Calculated properties

crystal & symmetry & system & lab value & theory & formation energy [eV per atom] \\
\hline
GaAlO$_{3}$ & #161 & - & - & DFT-PBE & -2.38 \\
InHf4S8 & F-43m & - & - & DFT-PBE & -1.35 \\
Li$_{4}$AlCr$_{3}$O$_{8}$ & #10 & - & - & r²SCAN+U & -2.57 \\
NaSr$_{2}$YSe$_{4}$ & #65 & - & - & DFT (r2SCAN) & -2.16 \\
ZnPtO$_{3}$ & #148 & - & - & r²SCAN+rVV10 & -1.05 \\
Ba$_{3}$VO$_{5}$ & #140 & - & - & DFT (r2SCAN) & -2.95 \\
Na3Fe5O9 & P-1 & - & - & r²SCAN+U & -1.72 \\
CeCo4B4-type YRh$_{4}$B$_{4}$ & - & - & - & DFT-PBE & -0.59 \\
WSe2 & P-6m2 & - & WSe2 (P63/mmc): formation enthalpy = -0.64 eV per atom (at 298 K) & r²SCAN+rVV10 & -0.59 \\
CrVAs2O6 & P-31c & - & - & r²SCAN+rVV10 & -1.96 \\
Eu2OsH6 & Fm-3m & - & - & DFT (r2SCAN) & -0.67 \\
Lu$_{2}$Ni$_{11}$Si$_{6}$ & #166 & spin polarization neglected & - & DFT (r2SCAN) & -0.59 \\
CuCl$_{2}$ & #88 & - & CuCl2 (C2/m): formation enthalpy = -0.7604 eV/atom (298 K) & r²SCAN+rVV10 & -0.78 \\
Li6TeS2 & I4/mmm & - & - & HSEsol & -1.33 \\
Sc$_{2}$RuAl$_{3}$ & #194 & - & - & DFT (r2SCAN) & -0.70 \\
Rb$_{2}$HgPdCl$_{6}$ & #139 & - & - & HSEsol & -1.30 \\